Calculated properties

At the SevenNet-0 (machine-learned potential) level, the L10 CoNi(110) surface (slab thickness = 5.1 Å) shows a specific surface energy of 2.15 J/m².
According to LDA, a (100)-oriented slab of RuB2 (approx. thickness 7 Å, Ir instead of the outermost Ru) has an E_vac − E_F of 5.52 eV.
According to PBEsol, a V_In (q = 0) center (site 3 of 4) in In3SbBi2 (Pmm2, #25) (simulation box of 24 atoms) has an average outward relaxation of the first-neighbor shell around the defect of -0.057 Å and a maximum host-atom displacement Δr_max of 0.234 Å.
At the LDA level, a two-dimensional crystal of MgZnCl4 (C2/m, #12) (number of layers: 1) shows an IP of 8.09 eV.
At the rev-vdW-DF2 level, ZrTi2N3 (P-3m1, #164) shows a density of states within about 0.2 eV of the Fermi energy of 0.367 states/eV per atom.
According to PBEsol, the M'-type LuTaO4(010) surface (slab thickness = 16.2 Å) has an IP of 7.71 eV.
At the PET-MAD-S 1.6 (machine-learned potential) level, the FeB-type TiSi(100) surface (Pnma, #62) (slab thickness = 16.3 Å) shows a specific surface energy of 2.66 J/m².
At the r²SCAN level, a neutral Sn-on-Zn antisite (site 2 of 2) in Zn2HfSnO6 (R3) (40-atom cell, from the pure elements) shows an E_form of 2.68 eV.
At the PET-OMAD-S (machine-learned potential) level, the Ti4Al2CN(11-20) surface (P-3m1, #164) (slab thickness = 6.1 Å) shows a specific surface energy of 2.45 J/m².
According to PBEsol, PtNiSi2 (Pmc2_1, #26) (remark: doubtful: it includes the strain energy of another functional's geometry) has an enthalpy of formation of -0.64 eV per atom.
According to PBE+D3(BJ), a two-dimensional crystal of TaNbO2S2 (Cm, #8) (number of layers: 1) has a computed band gap of 0.00 eV.
At the r²SCAN level, ZrTiO4 (Pmn2_1, #31) shows an enthalpy of formation of -3.38 eV per atom. Experiment gives ZrTiO4 (orthorhombic alpha-PbO2 type, disordered, Pbcn) a formation enthalpy of -3.481 eV/atom (powder, 298 K, oxide-melt solution calorimetry with tabulated oxide enthalpies).
At the PBE level, InGaNAs (Pmc2_1, #26) (remark: doubtful: it includes the strain energy of another functional's geometry) shows a mixing enthalpy with respect to Pmc21 In2NAs and Pmc21 Ga2NAs of 63.09 meV atom⁻¹.
At the LDA level, Ta substituting for W (site 1 of 3) in W3MoO12 (P4) (1 in 6) shows a computed gap between the highest occupied and lowest unoccupied levels of 0.000 eV.
According to PBEsol, a Sb_Sn center in Mg2SnSiN4 (I-4, #82) (1/4 substitution) has a computed max. energy gap near E_F of 1.883 eV and a computed gap between the highest occupied and lowest unoccupied levels of 0.000 eV.
At the r2SCAN+rVV10 level, a V_Fe (q = 0) center in marcasite FeS2 (simulation box of 48 atoms) shows a computed max. energy gap near E_F of 0.561 eV and a computed gap between the highest occupied and lowest unoccupied levels of 0.217 eV.